Simulation summary

- monoclinic Sc₂CoAlGe (space group C2/m): PBEsol formation energy per atom -0.67 eV atom⁻¹
- rhombohedral In₄Al₂P₃Sb₂As (space group R3), (101̄0) plane strained biaxially by -1.5%: r²SCAN volume 26.6 Å³ per atom
- rhombohedral In₂S₂Se (space group R3̄m): HSE03 calculated lowest direct bandgap 1.294 eV
- orthorhombic ordered Cr₂FeAl₀.₅Ga₀.₅ (space group Pmmn), (010) plane strained biaxially by -2%: PET-OMAD-S (machine-learned potential) elastic strain energy 13.05 meV/atom, direction-averaged in-plane stress σip (positive for tension) -9.703 GPa
- orthorhombic TiVCr₂N₄ (space group Pmmm), at p = 2 GPa: HSE06 (remark: doubtful) largest local magnetic moment (spin contribution) 2.721 μ_B
- bcc copper: r²SCAN volumetric mass density 9.199 g/cm^3, mean nearest-neighbour distance 2.461 Å, a 2.841 Å, average of the 8 shortest interatomic distances from the Cu site 2.461 Å; vs experimental value: Cu (fc cubic, Fm-3m): density 8.96 g/cm³ (293 K)
- tetragonal Ru₄Au₅ (space group I4/mmm): HSE06 formation energy per atom 0.39 eV atom⁻¹
- monoclinic La₄Y₂Ge₃Se₃ (space group C2/m): r²SCAN volume 28.5 Å³ per atom
- monoclinic KFeSe₂ (space group C2/c): HSE06 net spin moment 0.00 μB per atom
- AuIn3As2Se2 (space group P-4m2): PBEsol volumetric mass density 6.360 g/cm^3, mean nearest-neighbour distance 2.608 Å, a 4.292 Å, unit-cell parameter c 12.04 Å, average of the 4 shortest interatomic distances from the Au site 2.575 Å
- orthorhombic V₃FeN (space group Cmcm): HSE06 density of states N(E) averaged over approximately EF ± 0.2 eV 0.588 states/eV per atom
- orthorhombic-I ZrO2 (space group Pbca): HSE06 calculated bandgap 5.40 eV; vs experimental value: ZrO2 (phase not stated): band gap 5.8 eV (indirect)
- rhombohedral iron monoaluminide (space group R3̄m): RPA@PBEsol (remark: not the ground state; doubtful: it includes the strain energy of another functional's geometry) formation energy per atom -0.13 eV atom⁻¹; vs experimental value: FeAl (B2, Pm-3m): formation enthalpy -50 kJ/mol
- tetragonal iridium oxide (space group P4₂/mnm): vdW-DF density of states N(E) averaged over approximately EF ± 0.2 eV 0.499 states/eV per atom
- tetragonal Ag₂MgSiO₄ (space group I4̄), at p = 8 GPa: PET-MAD-S 1.6 (machine-learned potential) volume 12.2 Å³ per atom
- tetragonal neptunium antimonide (space group P4/mmm): WC density of states N(E) averaged over approximately EF ± 0.2 eV 3.030 states/eV per atom, Fermi velocity averaged over the Fermi surface 1.231 10⁵ m/s, spin polarization near EF 84.69 %, largest local magnetic moment (spin contribution) 3.916 μ_B; vs experimental value: NpSb (Fm-3m): ordered moment 2.5 μB (for Np, 4.2 K)
- chalcopyrite magnesium germanium phosphide, (001) plane strained biaxially by +2%: HSE06 calculated lowest direct bandgap 1.931 eV, hole eff. mass (directional harmonic avg.) 0.291 mₑ, median energy of optical excitations 5.309 eV, elastic strain energy 4.467 meV/atom, direction-averaged in-plane stress σip (positive for tension) 1.635 GPa; vs experimental value: unstrained MgGeP2 (sphalerite, F-43m): band gap 2.0 eV
- hexagonal tantalum diboride, -1% uniaxial deformation along [0001]: PBEsol volume 9.0 Å³ per atom; vs experimental value: unstrained TaB2 (P6/mmm): volume 8.93 Å³/atom (diffraction)
- CrS2 (space group Fmm2), on the lattice of VS2: rev-vdW-DF2 optical reflectance for 589 nm light 55.05 %, refractive index at 589 nm 3.011, extinction coefficient at 589 nm 3.272, refractive index at 193 nm 0.932, extinction coefficient at 193 nm 1.597
- tetragonal neptunium (space group P4/nmm): AM05 density of states N(E) averaged over approximately EF ± 0.2 eV 2.141 states/eV per atom
- orthorhombic MoGaO₄ (space group Cmmm): r²SCAN density of states N(E) averaged over approximately EF ± 0.2 eV 0.203 states/eV per atom, GH 119.7 GPa, isotropic Young's modulus in the Voigt–Reuss–Hill (VRH) scheme 308.3 GPa, Voigt-Reuss-Hill Poisson ratio ν_VRH 0.287, longitudinal sound velocity vl (polycrystalline) 8.137 km/s, transverse sound velocity vt of the polycrystalline aggregate 4.444 km/s
- tetragonal Rb₂ZnSnTe₄ (space group I4̄2m), -1.5% strain along the [001] axis, no transverse cell relaxation: LDA hole eff. mass (directional harmonic avg.) 0.672 mₑ
- Ba4AsS3 (space group Pm-3m): r²SCAN Voigt-Reuss-Hill Poisson ratio ν_VRH 0.282, longitudinal sound velocity vl (polycrystalline) 3.973 km/s, transverse sound velocity vt of the polycrystalline aggregate 2.187 km/s, Debye temperature (elastic) 223.9 K
- monoclinic Pd₃Ag₂Cu₂ (space group C2/m): LDA density of states N(E) averaged over approximately EF ± 0.2 eV 0.364 states/eV per atom
- tetragonal W₂Ta₃Ni (space group P4/mmm): r²SCAN volume 16.0 Å³ per atom
- tetragonal SrMnNiAs₂ (space group I4̄m2): PBEsol+DMFT largest long-lived d-shell local moment in the paramagnetic state 2.616 μ_B, maximum equal-time d-shell moment 3.045 μ_B
- orthorhombic MoRu₅ (space group Cmmm), (001) plane strained biaxially by +2%: WC density of states N(E) averaged over approximately EF ± 0.2 eV 1.100 states/eV per atom
- tetragonal Ba₂SeH₂ (space group I4/mmm), -0.8% uniaxial deformation along [100]: PBEsol (remark: doubtful: two programs disagree under PBEsol) hole eff. mass (directional harmonic avg.) 1.625 mₑ
- Pt5Au (space group P-62m): SevenNet-l3i5 (machine-learned potential) GH 48.03 GPa, isotropic Young's modulus in the Voigt–Reuss–Hill (VRH) scheme 133.3 GPa, elastic constant C11 265.4 GPa, elastic constant C12 169.9 GPa, elastic constant C13 155.6 GPa, elastic constant C33 295.4 GPa
- MnCoSi2 (space group P21): MACE-MPA-0 (machine-learned potential) volume 11.1 Å³ per atom
- tetragonal ordered GaAs₀.₂₅Sb₀.₇₅ (space group I4̄2m): PET-OMat-S (machine-learned potential) bulk modulus K 47 GPa
- tetragonal AgH₄WNS₄ (space group I4̄): rev-vdW-DF2 strong-absorption onset (α = 10 μm⁻¹) 1.924 eV, optical reflectance for 589 nm light 34.09 %, refractive index at 589 nm 3.373, extinction coefficient at 589 nm 1.161, refractive index at 193 nm 1.745, extinction coefficient at 193 nm 1.392